Q: What does DFT-PBEsol give for GaAlP₂ in P4̄m2 (uniaxial [110] strain of -2.25%)?
A: The volume is 20 Å³ per atom.

Task: estimate the r²SCAN+rVV10 result for HgBe₃O₄ in I4̄2m.
Answer: volume 9 Å³ per atom

Task: estimate the bond-order (force field) result for cubic GaAs ((001) biaxial strain, ε = -1%).
Answer: volume 22 Å³ per atom
In the lab, unstrained GaAs (F-43m) shows a volume of 22.59 Å³/atom (diffraction).

Q: What does MACE-MPA-0 (machine-learned potential) give for Hf3Ge2 in P4/mbm?
A: The volume is 19 Å³ per atom.

Q: What does DFT-PBEsol give for Pb₂KPCl₂ in P6̄m2 (at p = 2 GPa)?
A: The volume is 27 Å³ per atom.

Q: What does DFT-PBE give for PbSrO₂ in P4/mmm?
A: The volume is 18 Å³ per atom.

Task: estimate the PBE+D3 result for Ba3Al2Si2 in Immm.
Answer: volume 31 Å³ per atom
Measurements on Ba3Al2Si2 (Immm) find a volume of 29.86 Å³/atom (diffraction).

Task: estimate the EAM (force field) result for TiMo3Fe8 in P3m1 (-1.5% uniaxial strain along [0001]).
Answer: volume 13 Å³ per atom

Task: estimate the DFT-PBEsol result for Ga₂CuAgSe₄ in I4̄ ((001) biaxial strain, ε = -2%).
Answer: volume 23 Å³ per atom

Task: estimate the PET-OMAD-S (machine-learned potential) result for wurtzite InAs in P6₃mc ((0001) biaxial strain, ε = -1.5%).
Answer: volume 28 Å³ per atom
As measured, unstrained InAs (F-43m) has a volume of 27.79 Å³/atom (diffraction).

Task: estimate the DFT (r2SCAN) result for Cs₄Si₃Te₃ in Fmm2.
Answer: volume 43 Å³ per atom

Task: estimate the SevenNet-0 (machine-learned potential) result for CuAu-ordered Ga2PAs in P-4m2.
Answer: volume 22 Å³ per atom

Q: What does DFT-PBE give for SnGeTeSe in P1?
A: The volume is 30 Å³ per atom.

Q: What does MS2 give for AuSbS₂ in P3m1?
A: The volume is 26 Å³ per atom.

Task: estimate the DFT-PBE result for Fe₃Hf₇B₂C₆ in P6/mmm.
Answer: volume 11 Å³ per atom

Q: What does Stillinger-Weber (force field) give for CdHgTe2 in P3m1?
A: The volume is 34 Å³ per atom.